YPd (Cmcm), +1.2% uniaxial strain along [010] by HSE06 (remark: without LO-TO splitting) → top zone-centre optical mode 163 1/cm
gold yttrium telluride (AuYTe$_{2}$) (R3m) by vdW-DF-C09 (remark: without LO-TO splitting) → top zone-centre optical mode 214 1/cm
CdI2-type SiS2 (P-3m1), at 4.5 GPa by r2SCAN+D3(BJ) (remark: without LO-TO splitting) → top zone-centre optical mode 590 1/cm; vs experimental value: SiS2 (bulk chain structure of edge-sharing tetrahedra, Ibam) at ambient pressure: highest zone-centre phonon 630 cm⁻¹ (Raman)
WMoNi2 (Pm) by MACE-MPA-0 (machine-learned potential) (remark: without LO-TO splitting) → top zone-centre optical mode 211 1/cm